compound; space group; case; theory; remark; result; measured
monoclinic Fr₃YLu₂S₆; C2/m; at p = 1 GPa; DD-r2SCANH; -; computed smallest direct gap 4.043 eV; -
rhombohedral BaPdMnGa; R3m; -; SevenNet-0 (machine-learned potential); -; "shear modulus (Hill average) 16.85 GPa; Young's modulus (Hill average) 45.29 GPa; elastic constant C11 96.87 GPa; elastic constant C12 50.66 GPa; elastic constant C13 26.91 GPa; elastic constant C33 57.85 GPa"; -
tetragonal EuAuP; I4̄m2; -; DFT-HSE06; -; volume 22.8 Å³/atom; EuAuP (P63/mmc): volume 22.17 Å³/atom (diffraction)
orthorhombic AuCdGa₂; Cmcm; -; DFT-PBEsol; -; volume 18.6 Å³/atom; -
rhombohedral Co₃Ga₂Zn₂; R3̄m; -; PET-OMat-S (machine-learned potential); -; lowest optical phonon at the zone centre (negative if imaginary) 96.28 cm⁻¹; -
cubic MnIn₁₂; Im3̄; at p = 3 GPa; DFT-r2SCAN; -; "density of states within about 0.4 eV of the Fermi level 0.454 states/eV per atom; spin polarisation near the Fermi level -15.85 %; largest spin moment on one atom 3.939 μB"; -
rhombohedral Nb₂Co₃Mo; R3̄m; -; DFT (LDA); -; density of states within about 0.2 eV of the Fermi level 1.201 states/eV per atom; -
CaRuO4; I41/amd; -; r2SCANh; -; net magnetic moment 0.00 μB/atom; -
trigonal WPtS₃Se; P3m1; -; DFT (LDA); -; density of states within about 0.2 eV of the Fermi level 0.159 states/eV per atom; -
cubic KHgF₃; Pm3̄m; -; HSE12s; -; "Poisson's ratio (Hill average) 0.383; longitudinal speed of sound in a polycrystal 3.862 km/s; transverse speed of sound in a polycrystal 1.681 km/s; elastic Debye temperature 214.0 K"; -
Ti2Nb3Ni5; P4/mmm; -; PET-OMat-S (machine-learned potential); -; lowest optical phonon at the zone centre (negative if imaginary) 57.34 cm⁻¹; -
monoclinic PbCd₃S₄; Pm; biaxially strained by +0.75% in the (001) plane; DFT-HSE06; -; computed band gap 1.66 eV; -
C4H8N2O4; C2/m; -; MACE-MPA-0+D3(BJ) (machine-learned potential); -; volume 9.4 Å³/atom; volume 9.35 Å³/atom (diffraction)
tetragonal FeBr₄; I4̄2m; -; SOGGA11; -; net magnetic moment 0.80 μB/atom; -
orthorhombic KBa₂BiO₅; Immm; -; DFT (LDA); -; computed smallest direct gap 1.640 eV; -
monoclinic Na₄K₂I₅Cl; C2/m; +3.6% [010]/[001] shear strain; DFT-r2SCAN; -; mean electron effective mass 0.33 m_e; -
In4AlP4Sb; Imm2; -; DFT-PBEsol; -; lowest optical phonon at the zone centre (negative if imaginary) 35.24 cm⁻¹; -
orthorhombic SrPt₂Zn₃; Cmcm; -; DFT-PBEsol; -; formation energy -0.58 eV/atom; -
hexagonal Ti₃Pd₂PtIn₃; P6̄2m; -; DFT (LDA); -; "density of states within about 0.2 eV of the Fermi level 0.875 states/eV per atom; largest spin moment on one atom 0.000 μB"; -
monoclinic Mg₂AgGaTe₃Se; Cm; -; DFT-r2SCAN; -; bulk modulus 44 GPa; -
trigonal ordered SnSe₁.₂₅Te₀.₇₅; P3m1; -; rev-vdW-DF2; -; formation energy -0.12 eV/atom; -
orthorhombic CS₂ (carbon disulfide); Cmce; -; HSE06+D3; -; "lattice constant a 6.636 Å; lattice constant b 5.601 Å; lattice constant c 9.527 Å; density 1.428 g/cm³; mean distance to the nearest neighbour 1.542 Å; shortest distance from C to its first shell of neighbours 1.542 Å"; a = 6.344, b = 5.524, c = 8.997 Å (single crystal, 143 K, single-crystal X-ray diffraction, on the paper's own axes), density 1.554 g/cm³
rhombohedral TlUF₆; R3̄; -; DFT-r2SCAN; doubtful; lowest optical phonon at the zone centre (negative if imaginary) 39.41 cm⁻¹; -
CdZn3S2Se2; Cmm2; -; DFT-PBEsol; -; "transverse speed of sound in a polycrystal 2.298 km/s; elastic Debye temperature 273.3 K"; -
orthorhombic Ni₂Cu₃; Immm; biaxially strained by +1% in the (100) plane; SCAN+rVV10; -; computed band gap 0.00 eV; -
rhombohedral HfTi₃MoC₅; R3m; -; DFT-HSE06; -; computed band gap 0.00 eV; -
tetragonal HgInGa₄S₈; P4̄2m; -; PET-MAD-S 1.6 (machine-learned potential); doubtful: it relaxed to a cell whose proportions differ from the given one's by over 8%; "shear modulus (Hill average) 21.39 GPa; Young's modulus (Hill average) 55.14 GPa; elastic constant C11 65.51 GPa; elastic constant C12 42.83 GPa; elastic constant C13 28.37 GPa; elastic constant C33 63.84 GPa"; -
hexagonal TlCoCl₃ (thallium cobalt trichloride); P6₃/mmc; FM configuration; DFT-r2SCAN; -; net magnetic moment 0.60 μB/atom; -
trigonal V₃S₂Se₄; P3m1; -; rev-vdW-DF2; -; "density of states within about 0.2 eV of the Fermi level 0.528 states/eV per atom; spin polarisation near the Fermi level -22.66 %; largest spin moment on one atom 0.785 μB"; -
tetragonal LaAu₆Si₂; P4/mmm; -; DFT-PBEsol; -; volume 18.1 Å³/atom; -
trigonal ordered Hg₀.₂₅Cd₀.₇₅Se₀.₅Te₀.₅; P3m1; -; DFT-HSE06; -; formation energy -0.57 eV/atom; -
La2Ni4InSi3; P-4m2; -3% uniaxial strain along [100]; DFT-r2SCAN; -; "lattice constant c 10.05 Å; density 6.991 g/cm³; mean distance to the nearest neighbour 2.533 Å; shortest distance from La to its first shell of neighbours 3.101 Å; longest distance from La to its first shell of neighbours 3.592 Å; mean transverse strain 1.013 %"; -